Simulation summary

crystal & space group & system & functional & remark & result & experiment \\
\hline
MgCdS$_2$ & R3m & +2% biaxial strain in the (0001) plane, other dimensions held & DFT (PBE) & - & electron effective mass 0.19 m_0 & - \\
In$_2$O$_3$ (diindium trioxide) & Fdd2 & - & PBE+D3(BJ) & - & bulk modulus B 133 GPa & In2O3 (cubic, Ia-3): bulk modulus 194.24 GPa \\
HfZr2O6 & C2 & -3% uniaxial strain along [001] & TPSS & doubtful & reciprocal of the direction-averaged inverse hole effective mass 1.867 m_0 & - \\
Hf$_4$CN$_3$ & C2/m & -3% biaxial strain in the (001) plane & DFT (PBE) & - & atomic volume 11.4 Å3/atom & - \\
rock salt mercury(II) telluride & Fm$\bar{3}$m & started as R-3m & rSCAN & - & average DOS within approximately ±0.2 eV of the Fermi level 0.529 states/eV per atom; mean Fermi velocity ⟨v$_F$⟩ 8.051 10⁵ m/s & - \\
V$_6$AuSi & Pm$\bar{3}$ & - & DFT-LDA & doubtful: it includes the strain energy of another functional's geometry & E$_f$ -0.25 eV/atom & - \\
WO$_3$ (tungstia) & Pm$\bar{3}$m & - & rev-vdW-DF2 & - & atomic volume 14.0 Å3/atom & WO3 (P21/c): volume 13.24 Å³/atom (diffraction) \\
FeCoNi & P3m1 & +1.2% shear strain between [0001] and [1-100] & DFT (PBEsol) & - & average DOS within approximately ±0.2 eV of the Fermi level 1.234 states/eV per atom; mean Fermi velocity ⟨v$_F$⟩ 2.435 10⁵ m/s; spin polarisation in the vicinity of the Fermi level -70.11 %; largest atomic spin magnetic moment 2.503 μB & - \\
NiAs-type nickel monoantimonide & - & +1% biaxial strain in the (0001) plane & r2SCAN meta-GGA & - & lattice parameter a 3.965 Å; lattice constant c 5.087 Å; density 8.653 g/cm^3; average nearest-neighbor distance 2.581 Å; minimum first-shell distance around Ni 2.543 Å; maximum first-shell bond length around nickel 2.619 Å & unstrained NiSb (NiAs type, P63/mmc): a = 3.91, c = 5.13 Å; unstrained NiSb (breithauptite, P63/mmc): density 8.74 g/cm³ (X-ray density) \\
ScBi$_2$FeO$_6$ & R3 & - & PET-OMat-S (machine-learned potential) & without LO-TO splitting & highest Γ-point phonon frequency 633 cm⁻¹ & - \\
Li$_3$PS$_4$ (lithium tetrathiophosphate) & I$\bar{4}$2m & -1% uniaxial strain along [110] & DFT (PBEsol) & - & mean transverse strain ε$_{trans}$ 0.384 % & - \\
FeGeSi & Cmmm & -2% biaxial strain in the (001) plane & DFT (PBEsol) & - & total magnetic moment per atom 0.33 μB/atom & - \\
K$_2$ScBO$_4$ & F$\bar{4}$3m & - & DFT (PBEsol) & doubtful & reciprocal of the direction-averaged inverse hole effective mass 1.711 m_0 & - \\
TlGaSeTe & Fmmm & - & DFT (PBEsol) & - & atomic volume 27.5 Å3/atom & - \\
InGa$_4$BN$_6$ & P3m1 & - & GFN1-xTB (tight binding) & without LO-TO splitting & highest Γ-point phonon frequency 966 cm⁻¹ & - \\
AgInI$_2$ & - & free-standing 2D crystal, +1.6% uniaxial strain along a shortest lattice vector & LAK & doubtful & reciprocal of the direction-averaged inverse hole effective mass 0.904 m_0 & - \\
HgZnSTe & P3m1 & at 4.5 GPa & DFT (PBEsol) & without LO-TO splitting & highest Γ-point phonon frequency 288 cm⁻¹ & - \\
Sb$_2$SeTe$_2$ & C2/m & +1% biaxial strain in the (001) plane & HSE03 & - & calculated lowest direct band-gap energy E$_{dir}$ 0.226 eV & unstrained Sb2SeTe2 (R-3m): band gap 0.34 eV (296 K, optical transmission) \\
Li3LaBi2 & P-3m1 & +2% biaxial strain in the (0001) plane & RPBE & - & E$_{strained}$ − E$_{unstrained}$ 4.847 meV per atom; ⟨σ$_∥$⟩ (tension positive) 1.468 GPa & - \\
VNbO4 & Cmmm & +1% uniaxial strain along [010] & DFT (PBE) & - & maximum first-shell bond length around vanadium 2.046 Å; mean transverse strain ε$_{trans}$ -0.165 % & - \\
SnSiGe$_2$ & R3m & -2% biaxial strain in the (0001) plane & r2SCAN meta-GGA & - & average DOS within approximately ±0.2 eV of the Fermi level 0.056 states/eV per atom & - \\
CsRb2Ni3F9 & R-3m & - & PBE+U & - & atomic volume 16.0 Å3/atom & - \\
cubic barium difluoride & - & +0.8% uniaxial strain along [111] & DFT (PBE) & doubtful & atomic volume 20.3 Å3/atom & unstrained BaF2 (Fm-3m): volume 19.86 Å³/atom (diffraction) \\
MnP-type iron(III) phosphide & - & +3% biaxial strain in the (010) plane & DFT (PBE) & - & total magnetic moment per atom 0.00 μB/atom & - \\
Zr3GeO8 & R-3m & - & rigid-ion Morse (force field) & - & lowest q = 0 optical phonon frequency ν$_{opt}$ (minus sign if imaginary) -163.2 cm⁻¹ & - \\
Gd$_3$Co$_3$Ga & Cmcm & - & PBE+U & - & atomic volume 19.5 Å3/atom & - \\
WMoS$_6$ & Amm2 & +3% biaxial strain in the (001) plane & rVV10 & - & lattice parameter a 4.790 Å; lattice constant b 4.508 Å; lattice constant c 16.77 Å; density 4.329 g/cm^3; average nearest-neighbor distance 2.267 Å; minimum first-shell distance around W 2.139 Å & - \\
Ca$_3$VCAs$_2$ & P$\bar{6}$m2 & - & DFT-LDA & doubtful: it includes the strain energy of another functional's geometry & E$_f$ -0.28 eV/atom & - \\
Cd3Mg4O7 & Imm2 & +1% uniaxial strain along [010] & DFT (PBEsol) & - & reciprocal of the direction-averaged inverse hole effective mass 1.465 m_0; E$_{strained}$ − E$_{unstrained}$ 0.349 meV per atom; applied uniaxial stress (σ > 0 for tension) 0.879 GPa & - \\
V$_2$MoRu$_3$Si$_3$ & Amm2 & - & r2SCAN meta-GGA & - & average DOS within approximately ±0.2 eV of the Fermi level 0.908 states/eV per atom & - \\
NbW$_3$CrN$_5$ & P3m1 & - & DFT (PBEsol) & - & average DOS within approximately ±0.2 eV of the Fermi level 0.578 states/eV per atom; spin polarisation in the vicinity of the Fermi level 22.17 % & - \\
Cd$_6$S$_5$Te & P3m1 & - & r2SCAN meta-GGA & - & calculated lowest direct band-gap energy E$_{dir}$ 0.178 eV & - \\